{"compound": "MgSiO3 (0 0 1)", "space_group": "C2/m", "system": "5.5 Å film", "method": "SevenNet-0 (machine-learned potential)", "surface energy per unit area [J/m^2]": 1.19}
{"compound": "WTe2", "space_group": "Pmn21", "system": "sheet, 1 layer", "method": "r2SCAN+rVV10", "work function Φ [eV]": 4.47, "lab value": "WTe2 (Pmn21): work function = 4.9 eV ((001) face, laser ARPES)"}
{"compound": "In2Ga2Se3Te", "space_group": "P3m1", "system": "Sb atom occupying a Se lattice site (Sb_Se) (site 1 of 3), 1 in 12", "method": "DFT-LDA", "remark": "doubtful", "total spin magnetic moment of the cell [Bohr magnetons]": 0.207, "highest spin moment of any atom [Bohr magnetons]": 0.099}
{"compound": "Si3CGe2", "space_group": "Cm", "system": "neutral missing C atom (V_C), 30-atom cell, from the pure elements", "method": "DFT (PBE)", "ΔE_f [eV]": 0.66}
{"compound": "CoNiSi4", "space_group": "P4/mmm", "method": "DFT (PBE)", "lattice parameter a [angstrom]": 3.807, "unit-cell edge length c [angstrom]": 5.380}
{"compound": "CoCuAl4", "space_group": "P4/mmm", "system": "neutral Cu vacancy, 24-atom cell", "method": "DFT (PBEsol)", "average displacement of first-nearest-neighbor atoms away from the defect site [angstrom]": -0.052, "maximum change in position of a host atom [angstrom]": 0.086}
{"compound": "HfZrO4", "space_group": "I-4m2", "method": "PBEsol+U", "computed VBM–CBM gap [eV]": 3.94}
{"compound": "CdSiAs2", "system": "film, in (11-20) orientation,, about 8 Å thick (on the ordered crystal's own axes)", "method": "r2SCAN meta-GGA", "VBM depth below vacuum [eV]": 5.09}
{"compound": "Sn2CGe (11-20)", "space_group": "R3m", "system": "3.9 Å film", "method": "revPBE", "remark": "doubtful: it includes the strain energy of another functional's geometry", "surface energy per unit area [J/m^2]": 0.35}
{"compound": "orthorhombic ZnGeN2 (1 0 0)", "space_group": "Pna2_1", "system": "5.5 Å film", "method": "DFT (PBE)", "mean NN distance [angstrom]": 1.828, "film thickness measured between the outermost atomic centers [angstrom]": 3.945, "separation of the closest pair of atoms [angstrom]": 1.792}
{"compound": "TaNbN", "space_group": "P31m", "method": "PET-MAD-S 1.6 (machine-learned potential)", "polycrystalline shear modulus in the Voigt-Reuss-Hill approximation [GPa]": 101.3, "aggregate Young's modulus Y (VRH) [GPa]": 264.9, "c11 [GPa]": 349.1, "c12 [GPa]": 142.0, "c13 [GPa]": 186.9, "c33 [GPa]": 331.2}
{"compound": "InTe", "system": "film, in (001) orientation,, about 9 Å thick, with Cd for the outermost In", "method": "AM05", "work function Φ [eV]": 4.46}
{"compound": "body-centered tetragonal ZnO", "system": "P atom occupying an O lattice site (P_O), 1 in 16", "method": "r2SCAN meta-GGA", "total spin magnetic moment of the cell [Bohr magnetons]": 1, "highest spin moment of any atom [Bohr magnetons]": 0.282}
{"compound": "Mg3Cd3Se5S", "space_group": "P31m", "method": "MACE-MPA-0 (machine-learned potential)", "average volume per atom [A^3/atom]": 28.1}
{"compound": "MgInAlO4", "space_group": "R3m", "system": "neutral In-on-Al antisite (In_Al), 28-atom cell", "method": "DFT (PBE)", "average displacement of first-nearest-neighbor atoms away from the defect site [angstrom]": 0.184, "maximum change in position of a host atom [angstrom]": 0.203}
{"compound": "CuNiRh4S8", "space_group": "F-43m", "method": "DFT-LDA", "remark": "doubtful: it includes the strain energy of another functional's geometry", "ΔE_mix vs. Fd-3m CuRh2S4 and Fd-3m NiRh2S4 [meV per atom]": 7.128}
{"compound": "C2As2Te", "space_group": "P-3m1", "system": "S atom occupying a Te lattice site (S_Te), 1 in 7", "method": "PET-OMat-S (machine-learned potential)", "remark": "doubtful: it includes the strain energy of another functional's geometry", "ΔE_sub [eV]": -0.24}
{"compound": "SnSi3 (1 0 0)", "space_group": "C2/m", "system": "13.2 Å film, hydrogen-capped", "method": "HSE06@PBE", "VBM depth below vacuum [eV]": 4.95}
{"compound": "D022 TiAl3 (1 0 0)", "system": "7.6 Å film", "method": "DFT (PBEsol)", "surface energy per unit area [J/m^2]": 1.99}
{"compound": "KLi4TaO5", "space_group": "P-1", "method": "SevenNet-0 (machine-learned potential)", "ΔH_f [eV/atom]": -2.31}
{"compound": "W2Ge3", "space_group": "I4/mmm", "system": "neutral missing W atom (V_W), 25-atom cell", "method": "DFT (PBEsol)", "density of states N(E) averaged over approximately E_F ± 0.4 eV [states/eV per atom]": 0.552}
{"compound": "MgSnBi2", "space_group": "R3m", "method": "r2SCAN meta-GGA", "density of states N(E) averaged over approximately E_F ± 0.4 eV [states/eV per atom]": 0.208}
{"compound": "Si3C2Ge (1 0 0)", "space_group": "I-4m2", "system": "6.6 Å film", "method": "DFT (PBE)", "surface energy per unit area [J/m^2]": 1.18}
{"compound": "Li4SiO4", "space_group": "P-1", "system": "neutral O vacancy (site 2 of 4), 54-atom cell", "method": "HSE06+D3(BJ)", "computed maximum bandgap in the neighbourhood of the Fermi energy [eV]": 4.228, "computed electronic gap between occupied and empty levels [eV]": 4.228}
{"compound": "Sb2Cl3I3", "space_group": "P31m", "system": "sheet, 2 layers", "method": "revPBE+D3(BJ)", "computed VBM–CBM gap [eV]": 1.79}
{"compound": "4H-ZnS", "space_group": "P63mc", "system": "Ga substituting for Zn (site 1 of 2), 1 in 16", "method": "r2SCAN meta-GGA", "lattice parameter a [angstrom]": 3.827, "unit-cell edge length c [angstrom]": 12.53, "avg. dopant–NN distance (4 neighbors) [angstrom]": 2.436, "atomic volume change ΔΩ/Ω_0 [%]": 1.450}
{"compound": "delta-Al3Ni2", "system": "neutral missing Al atom (V_Al) (6-fold site), 30-atom cell, Al-rich", "method": "DFT-LDA", "remark": "doubtful: it includes the strain energy of another functional's geometry", "ΔE_f [eV]": 3.52}
{"compound": "La2MnGa6", "space_group": "Fm-3m", "method": "PW91", "ΔH_f [eV/atom]": -0.55}
{"compound": "WZr3S2Se6", "space_group": "P3m1", "system": "neutral Se vacancy (site 3 of 6), 36-atom cell", "method": "rVV10", "average displacement of first-nearest-neighbor atoms away from the defect site [angstrom]": 0.252, "maximum change in position of a host atom [angstrom]": 0.560}
{"compound": "W3Ag", "space_group": "Cmmm", "method": "DFT (PBEsol)", "average volume per atom [A^3/atom]": 15.9}
{"compound": "CuAu-ordered InGaSb2", "method": "PET-OMat-S (machine-learned potential)", "bulk modulus K [GPa]": 39}
{"compound": "Ti4NbReIr2", "space_group": "R-3m", "method": "optB88-vdW", "density of states N(E) averaged over approximately E_F ± 0.4 eV [states/eV per atom]": 0.642}